DFT results

compound & symmetry & case & functional & remark & result & experimental value \\
\hline
V4NiB4 & C2/m & (201) surface, no spin & r²SCAN & - & E_vac − EF 4.4 eV & - \\
wurtzite GaN & P6₃mc, No. 186 & temperature: 300 & Boltzmann equation in r2SCAN & - & average κL (r2SCAN, 300 K) 230.5 W m-1 K-1; minimum principal component of κph(300 K) from the BTE at the r²SCAN level 229.54 W m-1 K-1; ratio of largest to smallest principal lattice thermal conductivity at 300 K from the phonon Boltzmann equation at the r²SCAN level 1.01; mean fractional phonon linewidth at T = 300 K from r²SCAN Boltzmann transport calculations 0.17 %; fraction of the phonon thermal conductivity carried by interband tunneling at 300 K (r2SCAN BTE) 0.02 % & thermal conductivity 210 W/(m K) (hexagonal) \\
Li₃Y₃W₂O₁₂ & Ia3̄d, No. 230 & - & HSE06 & - & calculated E_gap 5.0 eV & - \\
HoYRu₂B₄ & Pmn2₁, No. 31 & - & r²SCAN & 4f levels left out & calculated E_gap 0.0 eV & - \\
CdTe & R3m, No. 160 & - & r²SCAN & - & calculated Kane energy at the minimum direct band gap 8.17 eV & - \\
Ca9MnO8(AsO4)2 & R-3m & - & r2SCAN+U+rVV10 & - & G-modulus 57 GPa; Young modulus 146 GPa & - \\
AlMoO₃ & P6̄m2, No. 187 & - & r2SCAN+U & - & bulk modulus B 218 GPa & - \\
Li₂MgGeTe₄ & I4̄, No. 82 & - & r2SCAN+rVV10 & - & formation energy per atom -0.7 eV per atom & - \\
IrSi₂ & Fm3̄m, No. 225 & - & r2SCAN+rVV10 & - & bulk modulus B 203 GPa & - \\
Na3CaSi8 & P-3m1 & - & r²SCAN & - & formation energy per atom -0.1 eV per atom & - \\
Lu2AgSi3 & Imm2 & - & LDA & - & calculated density 8.38 g cm⁻³; energy above the lowest-energy combination of other phases 51 meV atom⁻¹; N(EF) 0.31 per eV per atom & - \\
HfSnO₄ & Cmmm, No. 65 & temperature: 300 & HSE06 & - & HSE06 BTE lattice thermal conductivity κL in the best-conducting direction at 300 K 47.93 W m-1 K-1; directionally averaged lattice thermal conductivity κL of the isotopically pure crystal at 300 K from the HSE06 phonon BTE 34.36 W m-1 K-1; fraction of the scattering of heat-carrying phonons arising from four-phonon (4ph) processes in an HSE06 Boltzmann transport calculation at 300 K 3.4 %; thermal-conductivity-weighted median phonon mean free path at 300 K from HSE06 BTE calculations 78.5 nm; κph(300 K) along a from HSE06 Boltzmann transport calculations 25.48 W m-1 K-1; bb component of the lattice thermal conductivity tensor at 300 K (BTE with HSE06 force constants) 27.75 W m-1 K-1 & - \\
Ti2AlC MAX phase & P63/mmc & - & r²SCAN & - & G-modulus 124 GPa; Young modulus 289 GPa & shear modulus 118 GPa (polycrystal, ultrasonic speeds of sound), Young's modulus 277 GPa (polycrystal, ultrasonic speeds of sound) \\
KBaSr2Ca4Nb8O24 & Pmmm & - & r2SCAN, from the optical spectrum & - & ħω_p (Drude) 4.33 eV & - \\
BaRe2O8 & P31m & - & HSE06 & - & calculated E_gap 5.7 eV & - \\
RaAu & Pnma & (210) surface & r²SCAN & - & surface formation energy 0.4 J/m² & - \\
Fe₂O₃ & Cmc2₁, No. 36 & - & r2SCAN+U & - & G-modulus 22 GPa; Young modulus 60 GPa & Fe2O3 (hematite, R-3c): shear modulus 91 GPa (298 K, isotropic average), Young's modulus 200 GPa (approximate) \\
Sr₂Ir₂O₇ & Fd3̄m, No. 227 & - & r²SCAN & - & calculated density 7.86 g cm⁻³; energy above the lowest-energy combination of other phases 70 meV atom⁻¹; cohesive energy 5.13 eV per atom; N(EF) 0.55 per eV per atom & - \\
LiSbS₂ & R3̄m, No. 166 & - & HSE06 & - & calculated minimum direct band gap 1.51 eV & - \\
ZnAl₂GeN₄ & I4̄2m, No. 121 & - & DD-r2SCANH with spin-orbit coupling & - & DD-r²SCANH direct–fundamental gap difference Eg,dir − Eg 0.00 eV & - \\
Ag2MgSnS4 & I-42m & bands: hse06, direction: fastest, kelvin: 300, field: 100, length: 50, deformation: 0.855 & ensemble Monte Carlo (on r2SCAN's valleys corrected by HSE06, with an input set by hand) & with an input chosen by hand & electron v_avg from x = 0 to 50 nm under an applied field of 100 kV/cm 2.07 10⁷ cm/s; electron mobility parallel to the electric field (Monte Carlo) 530 cm²/Vs & - \\
Tl2LuSc5Te10 & Pm & - & HSE06 & - & calculated minimum direct band gap 1.18 eV; bandgap calculated with spin–orbit coupling (SOC) 0.90 eV; calculated density 5.88 g cm⁻³; energy above the lowest-energy combination of other phases 7 meV atom⁻¹ & - \\
Nb₄MoC₅ & R3̄m, No. 166 & - & r²SCAN & - & net magnetic moment μ 0.0 μB/atom & - \\
SrCaPbSe₃ & I4mm, No. 107 & - & r2SCAN+rVV10 & - & calculated density 5.54 g cm⁻³; energy above the lowest-energy combination of other phases 19 meV atom⁻¹; cohesive energy 4.34 eV per atom & - \\